Calculated properties

[HSE06] Ga3PSb2 (space group P3m1): theoretical band gap E_g = 0.00 eV
[WC] Li2SnO3 (space group Cmc21): theoretical band gap E_g = 2.12 eV
[HSE06] W3Si2 (space group No. 127): theoretical band gap E_g = 0.00 eV
[DD-r²SCANH] LiTlI2 (space group Cmcm): theoretical band gap E_g = 4.47 eV
[r²SCANh] InGa2AlAs4 (space group Pmm2), +1.6% biaxial strain in the (001) plane, other dimensions held: theoretical band gap E_g = 1.15 eV
[PBEsol] GaZn2SrSi (space group No. 107), +0.8% uniaxial strain along [100]: theoretical band gap E_g = 0.00 eV
[HSE06] Pt3Ir5 (space group No. 123), on the lattice of Ir5Rh3: theoretical band gap E_g = 0.00 eV
[evGW0@r²SCAN] CsBr2 (space group No. 12): theoretical band gap E_g = 4.29 eV
[WC] zinc-blende SiGe (space group No. 216), +1.5% biaxial strain in the (111) plane, other dimensions held: theoretical band gap E_g = 0.43 eV; vs measured: Si0.5Ge0.5 (alloy, amorphous): optical gap = 1.43 eV (film, hydrogenated a-Si,Ge:H, about 50 at.% Ge, magnetron sputtered, Tauc plot)
[EV93] ScAuGe (space group F-43m), +1.6% uniaxial strain along [111]: theoretical band gap E_g = 0.31 eV
[HSE06] Al2Co3W (space group No. 123), -1.5% biaxial strain in the (001) plane: theoretical band gap E_g = 0.00 eV
[r2SCAN] GaAlSb2 (space group No. 115): theoretical band gap E_g = 0.74 eV
[HSE06] TaRuNiCu (space group Pmmm), -2.4% biaxial strain in the (001) plane: theoretical band gap E_g = 0.00 eV
[HSE12+SOC] ZrCs2Cl6 (space group No. 164), +1.5% uniaxial strain along [1-100]: theoretical band gap E_g = 5.47 eV; vs measured: ZrCs2Cl6 (Fm-3m): optical gap = 4.77 eV (nanostructure, UV-visible absorption onset)
[HSE06] SrBaFr2F6 (space group No. 225): theoretical band gap E_g = 7.45 eV
[HSEsol+SOC] Ca4Pd4MgZn (space group C2/m): theoretical band gap E_g = 0.00 eV
[HSE06] NbTi2Si2 (space group No. 127), -3% uniaxial strain along [110]: theoretical band gap E_g = 0.00 eV
[PBEsol] AgRuLu2C (space group No. 123): theoretical band gap E_g = 0.00 eV
[HSE06] AgCd2Nb (space group No. 123): theoretical band gap E_g = 0.00 eV
[DD-PBE0] YPSe4 (space group No. 2), at 0.5 GPa: theoretical band gap E_g = 2.09 eV
[N12-SX] CdLiKTe2 (space group No. 119), on the lattice of KLiMgTe2: theoretical band gap E_g = 2.27 eV
[HSE06+D3(BJ)] Ga2I3Br (space group No. 5): theoretical band gap E_g = 2.56 eV
[HSE06] GaHf2N (space group No. 194), +1% uniaxial strain along [1-100]: theoretical band gap E_g = 0.00 eV
[HSE06] Ga4Sb3P (space group No. 215), -3% uniaxial strain along [111]: theoretical band gap E_g = 0.35 eV